{"formula": "tetragonal In4BiTe3", "sg": "I4/mmm", "case": "I(Te) (site 1 of 2), on 1 of 12 sublattice sites", "xc": "r2SCAN+SOC", "DOS near EF (about ±0.4 eV) [states/eV per atom]": 0.379}
{"formula": "monoclinic MnCr2Co6Ge3", "sg": "C2/m", "xc": "N12", "DOS near EF (about ±0.4 eV) [states/eV per atom]": 0.661, "spin polarization ratio near the Fermi energy [%]": 58.92, "maximum atom-resolved spin moment [μ_B]": 2.960}
{"formula": "Mo4Cr3", "sg": "Cmmm", "case": "W substituting for Mo (14-fold site), 1 in 16", "xc": "DFT (LDA)", "DOS near EF (about ±0.4 eV) [states/eV per atom]": 0.991}
{"formula": "monoclinic Y2Pt6P", "sg": "C2/m", "case": "neutral Pt(i), periodic cell with 36 atoms", "xc": "DFT (r2SCAN)", "DOS near EF (about ±0.4 eV) [states/eV per atom]": 0.367}
{"formula": "monoclinic W2MoAl8", "sg": "C2/m", "xc": "hybrid DFT (HSE06)", "remark": "doubtful: the average over energy may be far from the value at the Fermi level itself, and can even change the other way", "DOS near EF (about ±0.4 eV) [states/eV per atom]": 0.123}
{"formula": "TiV5W2", "sg": "I4/mmm", "case": "Sc substituting for Ti, 1 in 4", "xc": "TM", "DOS near EF (about ±0.4 eV) [states/eV per atom]": 1.411}
{"formula": "tetragonal Mg2Rh2Al", "sg": "P4/mbm", "case": "Cd(Mg), on 1 of 12 sublattice sites", "xc": "DFT (PBEsol)", "DOS near EF (about ±0.4 eV) [states/eV per atom]": 0.271}
{"formula": "trigonal V2Nb2C3Si", "sg": "P3m1", "case": "Ti(V) (site 3 of 4), with 8.33% titanium", "xc": "r2SCAN+SOC", "DOS near EF (about ±0.4 eV) [states/eV per atom]": 0.508}
{"formula": "hexagonal BaCuSn", "sg": "P6_3/mmc", "case": "neutral V(Sn), periodic cell with 24 atoms", "xc": "optPBE-vdW", "DOS near EF (about ±0.4 eV) [states/eV per atom]": 0.645}
{"formula": "ZrIn6", "sg": "Fm-3m", "case": "neutral In-on-Zr antisite, 28-atom cell", "xc": "r2SCAN+SOC", "DOS near EF (about ±0.4 eV) [states/eV per atom]": 0.481}
{"formula": "tetragonal Y2ScCu3", "sg": "P4/mmm", "xc": "DFT (LDA)", "DOS near EF (about ±0.4 eV) [states/eV per atom]": 0.807}
{"formula": "cubic NbCo5", "sg": "F-43m", "case": "Mo(Nb), on 1 of 4 sublattice sites", "xc": "TM", "remark": "doubtful", "DOS near EF (about ±0.4 eV) [states/eV per atom]": 1.309, "spin polarization ratio near the Fermi energy [%]": -56.31, "total spin moment per cell [μ_B]": 25.01, "maximum atom-resolved spin moment [μ_B]": 1.586}
{"formula": "hexagonal ordered Ba0.5Sr0.5Mg6Zn4", "sg": "P-6m2", "xc": "DFT (LDA)", "remark": "doubtful", "DOS near EF (about ±0.4 eV) [states/eV per atom]": 0.390}
{"formula": "trigonal VPt3S8", "sg": "P-3m1", "xc": "HSE06+D3(BJ)", "DOS near EF (about ±0.4 eV) [states/eV per atom]": 0.118, "spin polarization ratio near the Fermi energy [%]": 56.11, "maximum atom-resolved spin moment [μ_B]": 1.204}
{"formula": "hexagonal MnCoGe", "sg": "P6_3/mmc", "experiment": "ordered moment 2.4 μB (hexagonal Ni2In-type, for Mn, NMR)", "xc": "DFT (r2SCAN)", "DOS near EF (about ±0.4 eV) [states/eV per atom]": 0.562, "spin polarization ratio near the Fermi energy [%]": -12.58, "maximum atom-resolved spin moment [μ_B]": 3.378}
{"formula": "hcp aluminum", "sg": "P6_3/mmc", "case": "Au(Al), on 1 of 36 sublattice sites", "xc": "r2SCAN-L", "remark": "doubtful", "DOS near EF (about ±0.4 eV) [states/eV per atom]": 0.381}
{"formula": "cubic AuSnSb", "sg": "F-43m", "case": "neutral Cu(i), periodic cell with 24 atoms", "xc": "DFT (PBEsol)", "DOS near EF (about ±0.4 eV) [states/eV per atom]": 0.364}
{"formula": "cubic Y4Bi3", "sg": "I-43d", "case": "Sn(Bi), on 1 of 12 sublattice sites", "xc": "hybrid DFT (HSE06)", "DOS near EF (about ±0.4 eV) [states/eV per atom]": 0.851}
{"formula": "tetragonal Zr2RuPt3Si4", "sg": "P-4m2", "case": "Sc(Zr), on 1 of 8 sublattice sites", "xc": "DFT (PBEsol)", "DOS near EF (about ±0.4 eV) [states/eV per atom]": 0.368}
{"formula": "Hf3VN4", "sg": "R-3m", "xc": "DFT (PBEsol)", "DOS near EF (about ±0.4 eV) [states/eV per atom]": 0.459}
{"formula": "tetragonal RhPt3", "sg": "I4/mmm", "case": "Au(Rh), on 1 of 8 sublattice sites", "xc": "r2SCAN+rVV10", "DOS near EF (about ±0.4 eV) [states/eV per atom]": 1.510}
{"formula": "tetragonal La2Pd2Pb", "sg": "P4/mbm", "case": "Al(Pb), on 1 of 6 sublattice sites", "xc": "DFT (PBEsol)", "DOS near EF (about ±0.4 eV) [states/eV per atom]": 0.615}
{"formula": "trigonal Zr6CuGa2", "sg": "P31m", "case": "Sn(Ga), on 1 of 12 sublattice sites", "xc": "DFT (PBEsol)", "DOS near EF (about ±0.4 eV) [states/eV per atom]": 1.113}
{"formula": "orthorhombic Fe2CoNi3", "sg": "Cmmm", "case": "neutral V(Co), periodic cell with 36 atoms", "xc": "r2SCAN+rVV10", "DOS near EF (about ±0.4 eV) [states/eV per atom]": 0.568, "spin polarization ratio near the Fermi energy [%]": -54.88, "total spin moment per cell [μ_B]": 56.74, "maximum atom-resolved spin moment [μ_B]": 3.132}